VSe2 (P-3m1)
functional: PBE+D3(BJ)
remark: not the ground state
bulk elastic modulus: 41 GPa
experiment: bulk modulus 46.5 GPa (1T trigonal, 300 K, high-pressure powder x-ray diffraction)

CdV2O6 (C2/m), on the lattice of ZnV2O6
functional: DFT-PBE
harmonic average of the effective mass of holes over crystal directions: 2.151 m0

WMoS4, 2D sheet, ε_biax = +2% in plane
functional: Stillinger-Weber (force field)
frequency of the lowest Γ-point optical mode (negative values denote imaginary frequencies): 139.7 cm-1

Er2CoSn2 (C2/m, monoclinic)
functional: DFT-PBE
unit-cell edge length a: 10.79 angstrom
unit cell dimension b: 4.384 angstrom
lattice parameter c: 10.79 angstrom
angle β between the conventional lattice vectors a and c: 116.5 °